Simulation summary

Experiment gives PdTe (P63/mmc) a formation enthalpy of -39 kJ/mol (298 K).
Task: estimate the rSCAN result for palladium monotelluride (Fm3̄m).
Answer: formation energy -0.27 eV per atom

Task: estimate the SCAN+rVV10 result for Rh₂Pt₇ (Fmmm).
Answer: density of states within about 0.2 eV of the Fermi level 1.756 states/eV per atom

Q: What does SevenNet-0 (machine-learned potential) give for LiAg2 (Fd-3m) (remark: without LO-TO splitting)?
A: The highest zone-center phonon frequency is 244 cm⁻¹.

Q: What does rev-vdW-DF2 give for SiSSe (P2₁/c) (+2% uniaxial strain parallel to [001]) (remark: doubtful: two programs disagree under rev-vdW-DF2)?
A: The mean electron effective mass is 0.65 electron masses.

As measured, LaCuOTe (P4/nmm) has a band gap of 2.3 eV (ZrCuSiAs type, direct).
Task: estimate the evGW@r2SCAN result for lanthanum copper oxytelluride (P4/nmm).
Answer: theoretical band gap 3.01 eV

Q: What does HSE give for Mg₂LaTaO₆ (R3̄) (+1% uniaxial strain parallel to [112̄0])?
A: The mean transverse strain is -0.269 %.

Task: estimate the DFT-LDA result for a sheet of SnZnSe2 (+1.2% biaxial strain in its plane) (remark: doubtful).
Answer: ionization potential 5.71 eV

Q: What does HSE give for Mg₄PdZn₂ (R3̄m) (with the lattice vectors of Mg₄PdAu₂)?
A: The density of states within about 0.2 eV of the Fermi level is 0.279 states/eV per atom.

Q: What does vdW-DF-cx give for C₈H₄N₂S₂ (P2₁/c) (P = 6 GPa)?
A: The theoretical smallest direct gap is 2.663 eV.

Task: estimate the BEEF-vdW result for Ga3AlBP5 (R3m).
Answer: hole mass (harmonic mean over directions) 0.260 m_e

Task: estimate the HSE result for ScTi₂AlO₆ (R3).
Answer: largest spin moment on one atom 0.868 μB

Q: What does TPSS give for CsKAl₂Pb₂ (P4mm) (remark: doubtful: the k-mesh, or the interpolation on it, may be too coarse)?
A: The density of states within about 0.2 eV of the Fermi level is 0.146 states/eV per atom.

Task: estimate the GGA-PBEsol result for cubic perovskite barium metasilicate.
Answer: bulk modulus 200 GPa

Q: What does BLYP+SOC give for CoRu₂Fe (P4/mmm)?
A: The density of states within about 0.2 eV of the Fermi level is 1.275 states/eV per atom, the largest spin moment on one atom is 0.538 μB and the largest orbital moment on one atom, in size is 0.016 μB.

Task: estimate the rev-vdW-DF2 result for montroydite (HgO) (Pnma) (-1.6% biaxial strain in the (010) plane).
Answer: theoretical smallest direct gap 1.497 eV

Q: What does GGA-PBEsol give for Cd₃Be₂Se₄Te (Imm2)?
A: The hole mass (harmonic mean over directions) is 0.521 m_e.

Task: estimate the r²SCAN result for YSc₂Hf₃N₆ (C2/m) (under biaxial strain of +3% in the (010) plane, other dimensions fixed).
Answer: mean distance to the nearest neighbour 2.272 Å, shortest distance from N to its first shell of neighbours 2.225 Å and longest distance from N to its first shell of neighbours 2.438 Å

Q: What does rSCAN give for CoGaGe (P4/nmm)?
A: The net magnetic moment is 0.21 μB per atom.

Q: What does r²SCAN give for Ag₃PSe₄ (P4̄3m)?
A: The formation energy is -0.10 eV per atom.

Task: estimate the BEEF-vdW result for ScRhPtSn (I4̄m2).
Answer: formation energy -0.86 eV per atom

Q: What does r²SCAN give for Mg4Au3In (P4/mmm)?
A: The volume is 18.5 Å³ per atom.

Q: What does DFT-LDA give for C₁₇H₁₀N₅O₈Se₄ (P1̄) (remark: doubtful: it includes the strain energy of another functional's geometry)?
A: The formation energy is -0.17 eV per atom.

Q: What does HSE give for CaBi₂TiO₆ (R3) (P = 16 GPa) (remark: doubtful)?
A: The hole mass (harmonic mean over directions) is 0.956 m_e.

Experimentally, C2H2Cl4 (P21/c) has a volume of 18.25 Å³/atom (150 K, diffraction).
Task: estimate the r2SCAN+D3(BJ) result for C₂H₂Cl₄ (P2₁/c).
Answer: volume 17.3 Å³ per atom